Ga₃Se₂S (#156) (pressure: 4 GPa) was studied in HSE06+D3, where its unit-cell edge length a equals 3.631 Å, its c lattice constant equals 22.59 Å, its D_calc equals 5.141 g/cm3, its average nearest-neighbor distance equals 2.382 Å, its smallest first-neighbour distance of sulfur equals 2.330 Å and its longest S bond length in the first coordination shell equals 2.330 Å.
MgCdHg2S4 (P4mm) was studied in DFT (r2SCAN), where its unit-cell edge length a equals 3.805 Å, its c lattice constant equals 11.21 Å, its D_calc equals 6.816 g/cm3 and its average nearest-neighbor distance equals 2.674 Å.
Within DFT (PBEsol), the titanium vanadium molybdenum oxide TiV₂MoO₆ (#146) is found to have a unit-cell edge length a of 4.815 Å, a c lattice constant of 14.78 Å, a D_calc of 5.734 g/cm3 and an average nearest-neighbor distance of 1.962 Å.
Within hybrid DFT (HSE06), Mg2C3 (Pnnm) (at 12 GPa) is found to have a unit-cell edge length a of 5.159 Å, a cell parameter along the b axis of 6.172 Å, a c lattice constant of 3.546 Å, a D_calc of 2.490 g/cm3, an average nearest-neighbor distance of 1.634 Å and a smallest first-neighbour distance of carbon of 1.308 Å. Measurements on Mg2C3 (Pnnm) find a = 5.279 Å (powder X-ray diffraction, on the paper's own axes). Measurements on Mg2C3 (Pnnm) at ambient pressure find a density of 2.204 g/cm³ (X-ray).
the copper silver aluminum telluride CuAgAl₂Te₄ (#1) (biaxial ε_∥ = +1%, (001) plane) was studied in hybrid DFT (HSE06), where its unit-cell edge length a equals 7.627 Å, its cell parameter along the b axis equals 7.627 Å, its c lattice constant equals 8.673 Å, its D_calc equals 5.142 g/cm3, its average nearest-neighbor distance equals 2.608 Å and its smallest first-neighbour distance of aluminum equals 2.523 Å.
Within DFT (PBEsol), GdY₂Zn₆Al₆ intermetallic (#69) is found to have a unit-cell edge length a of 5.732 Å, a cell parameter along the b axis of 10.88 Å, a c lattice constant of 17.22 Å, a D_calc of 5.497 g/cm3 and an average nearest-neighbor distance of 2.582 Å.
Within DFT (r2SCAN), MgScCuZn intermetallic (#216) is found to have a unit-cell edge length a of 6.444 Å, a D_calc of 4.919 g/cm3 and an average nearest-neighbor distance of 2.790 Å.
2H-silver aluminate was studied in hybrid DFT (HSE06), where its unit-cell edge length a equals 2.889 Å, its c lattice constant equals 12.22 Å, its D_calc equals 6.276 g/cm3, its average nearest-neighbor distance equals 1.966 Å, its smallest first-neighbour distance of aluminum equals 1.921 Å and its longest Al bond length in the first coordination shell equals 1.921 Å. When AgAlO2 (P63/mmc) is measured, a = 2.896, c = 12.219 Å (structure determination).
Within DFT (PBEsol), Co₃Ni₃Cu₂ intermetallic (#31) is found to have a unit-cell edge length a of 8.058 Å, a cell parameter along the b axis of 4.965 Å, a c lattice constant of 4.249 Å, a D_calc of 9.379 g/cm3, an average nearest-neighbor distance of 2.435 Å and a smallest first-neighbour distance of nickel of 2.432 Å.
Within DFT (PBEsol), Co2Sn3 (P-4c2) (+2% biaxial strain in the (001) plane) is found to have a unit-cell edge length a of 6.150 Å, a c lattice constant of 9.457 Å, a D_calc of 8.803 g/cm3, an average nearest-neighbor distance of 2.544 Å, a smallest first-neighbour distance of cobalt of 2.537 Å and a longest Co bond length in the first coordination shell of 2.745 Å.
Within DFT (r2SCAN), BaAgNiAl5 (C2/m) is found to have a unit-cell edge length a of 8.364 Å, a cell parameter along the b axis of 10.21 Å, a c lattice constant of 8.348 Å, a D_calc of 4.684 g/cm3, an average nearest-neighbor distance of 2.562 Å and an interaxial angle β in the conventional cell of 119.3 degrees.
Within DFT (r2SCAN), Ir₅Ni₃ intermetallic (#119) (biaxial ε_∥ = -2.4%, (001) plane) is found to have a unit-cell edge length a of 3.622 Å, a c lattice constant of 15.46 Å, a D_calc of 18.63 g/cm3, an average nearest-neighbor distance of 2.563 Å, a smallest first-neighbour distance of nickel of 2.561 Å and a longest Ni bond length in the first coordination shell of 2.720 Å.